formula; symmetry; system; method; remark; mean atomic volume [Å³ per atom]; experiment
RuCo2PdNi4; Pmmm; -; DFT-PBEsol; -; 11.3; -
silver molybdate (Ag2MoO4); Fd-3m; -; hybrid DFT (HSE06); -; 14.8; volume = 14.45 Å³/atom (298 K, diffraction)
MgPt2Ni; P4/mmm; (100)-layered antiferromagnetic order; DFT (r2SCAN); doubtful; 14.1; -
AuCuGaAl; F-43m; -; HSEsol+SOC; -; 14.7; -
SrCu2O3; Pmmn; -; DFT-PBEsol; -; 13.0; -
IrCuAl2; Cmme; -0.8% uniaxial strain along [010]; HSEsol; -; 13.0; -
Cu2CdGeSe2Te2; C2; -; DFT-PBEsol; -; 25.2; -
Ta6CrMo5; Immm; biaxial ε∥ = +3%, (010) plane; DFT-PBEsol; -; 16.6; -
Na2BaSrB2O6; Cm; biaxial ε∥ = +2%, (100) plane; hybrid DFT (HSE06); -; 13.3; -
Mg3Hg2S4Te; Imm2; -; DFT-PBEsol; -; 25.4; -
NbInF3; Pm-3m; -; DFT (r2SCAN); -; 15.8; -
URh2Si2; Fmmm; biaxial ε∥ = +2.25%, (110) plane; DFT-PBEsol; -; 16.3; unstrained URh2Si2 (I4/mmm): volume = 16.10 Å³/atom (diffraction)
D022 titanium trialuminide; -; -; TM; -; 15.5; -
Au2GaSn2; Cmc21; -; hybrid DFT (HSE06); -; 24.2; -
krypton (Kr); Fm-3m; pressure: 6 GPa; rVV10; -; 29.8; -
BaSeBr; Immm; -; hybrid DFT (HSE06); -; 37.1; -